We ran G0W0@r²SCAN, before the exciton on Ag2CdGeTe4 (space group I-4) and found that its calculated band gap by G0W0, before the exciton is 0.78 eV. We ran r²SCAN+rVV10 on the (31-1) surface of Pd3AgBi (space group Cm) and found that its surface energy is 1.18 J/m². We ran HSE06 on FePS (space group P21/c) and found that its calculated band gap is 1.19 eV. Measurements on it find a band gap of 0.25 eV (arsenopyrite type, ceramic, thermal gap, from data above 500 K, resistivity versus temperature). When orthorhombic potassium platinum oxide K<sub>2</sub>PtO<sub>2</sub> (space group Immm) is calculated with perturbation theory (r²SCAN), the electronic permittivity, as AMSET was given it is 3.9. We ran r²SCAN+rVV10 on orthorhombic Ti<sub>3</sub>GeO<sub>8</sub> (space group Cmmm) and found that its shear modulus is 125 GPa and its Young's modulus is 320 GPa. When the (110) surface of tetragonal yttrium thorium nitride Y<sub>4</sub>ThN<sub>5</sub> (space group I4/mmm) is calculated with r2SCAN, the work function is 1.58 eV. When Cu2Ni3Se8 (space group R-3m) is calculated with r²SCAN, with independent particles, the film's extinction coefficient k at 193 nm is 1.22 and the film's refractive index n at 193 nm is 1.98. We ran r2SCAN on monoclinic cobalt platinum oxide Co<sub>3</sub>PtO<sub>6</sub> (space group P2/m) and found that its density is 7.89 g/cm³, its energy above competing phases is 110 meV/atom and its cohesive energy is 4.73 eV/atom. We ran r²SCAN with independent particles and HSE06's gap, at 589 nm on monoclinic sodium zirconium selenide Na<sub>2</sub>ZrSe<sub>3</sub> (space group C2/m) (gap: HSE06, wavelength: 589, thickness: 500) and found that its refractive index at 589 nm, if that lies below the direct gap is 2.975 and its birefringence at 589 nm, if that lies below the direct gap is 0.363. We ran r2SCAN on alpha-molybdenum digermanide and found that its rise of the highest Raman-active line for 1% of linear compression is 15.2 cm⁻¹. We ran r²SCAN+rVV10 on rhombohedral CdGaSbTe (space group R3m) and found that its density is 5.70 g/cm³, its energy above competing phases is 42 meV/atom and its cohesive energy is 2.72 eV/atom. When rhombohedral YVNi<sub>2</sub>Sn<sub>2</sub> intermetallic (space group R3m) is calculated with r2SCAN, the volume is 18.9 Å³ per atom. When the (01-1) surface of triclinic La<sub>4</sub>Ti<sub>5</sub>Te<sub>3</sub>O<sub>24</sub> (space group P1) is calculated with r2SCAN (remark: may be polar), the surface energy is 0.84 J/m². When Zr2AlN (space group Cmcm) is calculated with r2SCAN, the calculated band gap is 0.00 eV. When orthorhombic calcium zirconium oxide Ca<sub>3</sub>Zr<sub>2</sub>O<sub>7</sub> (space group Cmc2<sub>1</sub>) is calculated with r2SCAN, the calculated band gap is 4.56 eV. We ran r²SCAN0 on Ruddlesden-Popper Ba2SnO4 (space group I4/mmm) and found that its volume is 16.1 Å³ per atom. When Ba2SnO4 (I4/mmm) is measured, the volume is 16.17 Å³/atom (diffraction). We ran PBEsol on Ca3Zn (space group Cmcm) and found that its density is 2.35 g/cm³, its energy above competing phases is 11 meV/atom and its states at Fermi level is 1.14 per eV per atom. Experiment gives it a density of 2.2 g/cm³ (Re3B type, X-ray density, X-ray diffraction). We ran HSE06+D3 on rhombohedral Ge<sub>5</sub>Te<sub>6</sub> (space group R-3m) and found that its magnetic moment is 0.00 μB per atom. We ran Meep, on r²SCAN+rVV10 with the gap of HSE06 on In3GaSb4 (space group P-43m) and found that its wire-grid extinction ratio at 365 nm is 38.1 dB and its wire-grid transmittance at 365 nm is 60 %. When hexagonal strontium aluminum germanide SrAlGe (space group P-6m2) is calculated with r2SCAN, the spin polarisation of the current, negative for the minority spin is 0.00 %, the lowest plasma frequency of any direction is 3.40 eV, the highest plasma frequency of any direction is 4.36 eV, the resistivity times mean free path is 19.6 10⁻¹⁶ Ω m², the resistivity times mean free path, along the best axis is 17.3 10⁻¹⁶ Ω m² and the resistivity times mean free path, along the worst axis is 26.6 10⁻¹⁶ Ω m². We ran r2SCAN on orthorhombic CaNiIn<sub>4</sub> intermetallic (space group Cmcm) and found that its root-mean-square Fermi velocity is 8.12 10⁵ m/s, its plasma frequency along a is 5.93 eV, its plasma frequency along b is 4.05 eV and its plasma frequency along c is 5.00 eV. We ran r²SCAN+U on Ti2V2O7 (space group C2/m) and found that its largest atomic moment is 1.53 μB, its magnetisation is 0.00 T and its lead of parallel spins over the best other order is -3 meV per magnetic atom. When Bi2WO6 (space group Pca21) is calculated with r²SCANh (remark: without LO-TO splitting), the highest zone-center phonon is 1007 cm⁻¹. When it is measured, the highest zone-centre phonon is 816 cm⁻¹ (orthorhombic Aurivillius, powder, 300 K, Raman). We ran rev-vdW-DF2 on rhombohedral MgZr<sub>2</sub> intermetallic (space group R-3m) and found that its density is 4.97 g/cm³, its energy above competing phases is 57 meV/atom and its states at Fermi level is 0.62 per eV per atom. When the (211) surface of Y3In2Ga3O12 (space group Ia-3d) is calculated with r2SCAN (remark: may be polar), the surface energy is 1.72 J/m². We ran r2SCAN on Sr3Zn3Al (space group C2/m) and found that its volume is 28.3 Å³ per atom. We ran r2SCAN on cubic Mo<sub>3</sub>Pd intermetallic (space group Pm-3n) and found that its bulk modulus is 261 GPa. We ran r2SCAN on orthorhombic dicalcium germanate (Ca<sub>2</sub>GeO<sub>4</sub>) (space group Imma) and found that its formation energy is -2.71 eV per atom. When α-ThSi2-type lanthanum digermanide is calculated with PBEsol, the phonon-limited resistivity at 300 K along the best direction is 25.43 μΩ cm, the ratio of the highest to the lowest resistivity by direction is 1.81, the phonon-limited resistivity at 77 K by Ziman's formula is 7.21 μΩ cm, the rise of the phonon-limited resistivity with temperature at 300 K is 0.348 % per K, the Drude lifetime of the electrons at 300 K is 6.9 fs and the plasma energy in PBEsol is 4.44 eV. We ran r2SCAN on orthorhombic Fe<sub>13</sub>Ga<sub>3</sub> intermetallic (space group Amm2) and found that its density is 8.02 g/cm³, its energy above competing phases is 15 meV/atom, its cohesive energy is 4.41 eV/atom and its states at Fermi level is 0.57 per eV per atom. We ran r2SCAN on orthorhombic YSc<sub>4</sub>Zr intermetallic (space group Amm2) and found that its density is 3.86 g/cm³, its energy above competing phases is 47 meV/atom, its cohesive energy is 4.28 eV/atom and its states at Fermi level is 1.10 per eV per atom. When rhombohedral platinum gallium boride Pt<sub>3</sub>GaB (space group R32) is calculated with r2SCAN, the phonon-limited resistivity at 300 K along the best direction in r2SCAN is 33.92 μΩ cm.